r²SCAN+D4 run on gamma-GaSe finished: formation energy per atom = -0.68 eV/atom [observed: GaSe (P-6m2): formation enthalpy = -159 kJ/mol (298 K)]
PBE run on RuCoCuAl3 (space group Amm2) finished: average volume per atom = 12.9 Å³/atom
PBE run on SnGe6SeTe6 (space group Cm) finished: length of lattice vector a = 7.694 angstrom, unit cell dimension b = 4.235 angstrom, lattice parameter c = 24.49 angstrom, ρ = 5.876 g/cm3, avg. NN distance rNN = 2.821 angstrom, conventional unit-cell parameter β = 97.81 degrees
r²SCAN+rVV10 run on FeGa₂Te₄ (space group P4̄2m), at 6 GPa finished: maximum site-projected spin moment = 3.203 μ_B
PBEsol run on Si₂GeO₆ (space group C222) finished: average electron effective mass = 0.53 m_e
PET-MAD-S 1.6 (machine-learned potential) run on GaInAsBi (space group R3m) finished: B0 = 47 GPa
GW (G₀W₀@PBE) run on marcasite-type OsP2 (space group Pnnm) finished: calculated bandgap energy = 1.04 eV [observed: optical gap = 1.2 eV (at 300 K, by optical reflectance, on a polycrystal)]
PBEsol run on ZrTa₂ (space group I4/mmm), -1.5% [001] uniaxial strain (remark: without LO-TO splitting) finished: highest Γ-point phonon frequency = 181 1/cm
r2SCAN run on CsTaS₃ (space group P6₃mc) finished: average volume per atom = 28.8 Å³/atom
PET-MAD-S 1.6+D3(BJ) (machine-learned potential) run on In7GaTeSe7 (space group P3m1), +5.4% shear strain between [11-20] and [0001] finished: strain energy = 2.187 meV/atom, σ_shear = 0.426 GPa
HSE06@PBE run on Li₂TaNbO₆ (space group R3̄), ε_biax = +2% in the (0001) plane, all other strains zero finished: calculated lowest direct band-gap energy E_dir = 4.742 eV
PET-OMat-S (machine-learned potential) run on SnGe (space group P-6m2), +2% biaxial strain in the (11-20) plane finished: strain energy = 6.930 meV/atom, average in-plane stress (tensile positive) = 1.808 GPa
WC run on HgZrN₂ (space group R3̄m) finished: directional harmonic mean hole mass ⟨1/mh*⟩⁻¹ = 0.562 m_e
PBE+SOC run on ZrWSe₄, 2D sheet finished: work function = 4.90 eV
r²SCAN+D3(BJ)-ATM run on Zr₃S₂Se₄ (space group C2/m) (remark: doubtful) finished: average electron effective mass = 0.58 m_e
GW (G₀W₀@PBE) run on B3 AgBr finished: calculated bandgap energy = 2.23 eV [observed: AgBr (phase not stated): band gap = 2.7 eV (50 K)]
WC run on BiSbSeTe₂, 2D sheet (remark: doubtful) finished: conduction band minimum below the vacuum level = 4.63 eV
PBE run on Sc2MnS4 (space group Fd-3m) finished: calculated bandgap energy = 0.61 eV
PBEsol run on Zn₂CdHgTe₄ (space group Cm) finished: ⟨dNN⟩ (Zn site, 4-fold coordination) = 2.636 angstrom
PBEsol run on orthorhombic LaScO₃, -1.5% [001] uniaxial strain finished: length of lattice vector a = 5.796 angstrom, unit cell dimension b = 8.075 angstrom, lattice parameter c = 5.554 angstrom, ρ = 5.923 g/cm3, avg. NN distance rNN = 2.138 angstrom, shortest La nearest-neighbour distance = 2.357 angstrom [observed: LaScO3 (Pnma): a = 5.794, b = 8.095, c = 5.678 Å (295 K, on the paper's own axes); unstrained LaScO3 (perovskite, Pnma): density = 5.786 g/cm³ (from unit-cell volume)]
PBEsol run on HfSnO4 (space group I41/a), at 4 GPa finished: directional harmonic mean hole mass ⟨1/mh*⟩⁻¹ = 1.940 m_e
HSE06@PBE run on BiSbTe₃, 2D sheet, biaxial in-plane strain ε = +0.75% finished: calculated bandgap energy = 1.17 eV
MACE-MPA-0+D3(BJ) (machine-learned potential) run on TiGeO₄ (space group F4̄3m), at 3 GPa finished: lowest Γ-point phonon frequency excluding acoustic modes (imaginary reported as negative) = -127.8 1/cm
PW91 run on TiSiO4 (space group Cmmm) finished: calculated bandgap energy = 1.12 eV